At the DFT-LDA level, K2 Pt1 S1 Se1 [Pmmm] (biaxially strained by -0.8% in the (001) plane) shows a mean atomic volume of 23.6 Å³ per atom. According to r2SCAN meta-GGA, Pb1 S1 Se1 Sn1 [R3m] (remark: doubtful: the gap is so narrow that the bands may be inverted) has an electron effective mass of 0.17 m0. At the rev-vdW-DF2 level, Mn1 Ni1 P2 S6 [C2] (biaxially strained by +1.2% in the (001) plane) shows a largest S–ligand distance in the first coordination shell of 2.056 Å and an ε$_{zz}$ (z normal to the (001) plane) of -0.529 %. At the MACE-MPA-0 (machine-learned potential) level, Ca1 S2 Te1 Zn2 [Imm2] shows a lowest zone-centre optic mode frequency (negative when imaginary) of 27.86 1/cm. At the DFT (PBE) level, B2 Mg1 O6 Zr1 [R$\bar{3}$] (-2.25% biaxial strain in (0001), no Poisson relaxation) (remark: doubtful) shows an electron effective mass of 2.83 m0. According to r2SCAN meta-GGA, C1 P2 W3 [R32] has a C$_{33}$ of 563.0 GPa and a C$_{44}$ of 191.7 GPa. At the DFT (PBEsol) level, Ca$_{2}$SnSb (calcium tin antimonide) [Amm2] shows a largest Ca–ligand distance in the first coordination shell of 3.200 Å. According to LDA+U, Cr$_{2}$F$_{5}$ (chromium(II,III) fluoride) [C2/c] has a net spin moment of 1.00 Bohr magnetons per atom. According to DFT (PBEsol), As1 B4 P2 Sb1 [Cm] has a K$_{0}$ of 141 GPa. According to PBE+U, PtFeRu$_{2}$O$_{6}$ (platinum iron ruthenium oxide) [Cmmm] has a net spin moment of 0.00 Bohr magnetons per atom. At the DFT (PBEsol) level, NaCrO$_{2}$ (sodium chromite) [C2/m] (pressurized to 8 GPa) shows a mean atomic volume of 9.5 Å³ per atom. According to TPSS, BaSrRu$_{2}$O$_{6}$ (barium strontium ruthenium oxide) [Imm2] has a computed VBM–CBM gap of 0.00 eV. According to DFT (PBE), Hf [Fm-3m] has a mean atomic volume of 22.6 Å³ per atom. When Hf (P63/mmc) is measured, the volume is 22.35 Å³/atom (diffraction). According to DFT (PBE), Ge1 Pd1 Pt3 Si3 [Pm] (remark: doubtful: it includes the strain energy of another functional's geometry) has a formation energy per atom of -0.59 eV per atom. According to AM05, ZB indium phosphide has a mean atomic volume of 25.9 Å³ per atom. As measured, InP (F-43m) has a volume of 25.27 Å³/atom (diffraction). According to AM05, Zn$_{2}$TiMnO$_{6}$ (zinc titanium manganese oxide) [P4/mmm] (remark: not the ground state; doubtful) has a D(E) averaged from about 0.2 eV below to about 0.2 eV above E$_{F}$ of 0.117 states/eV per atom and a near-E$_{F}$ spin polarization of 63.62 %.